Computed values

Within HSE06@PBE, sodium metathioborate (NaBS2) (R3m) is found to have a theoretical smallest direct gap of 1.499 eV. β-GaAlO3 (biaxially strained by -3% in the (001) plane) was studied in HSE06@PBE, where its theoretical smallest direct gap equals 5.791 eV. When GaAlO3 (alloy, R-3c) is measured, the band gap is 6.45 eV (film, XPS energy-loss onset).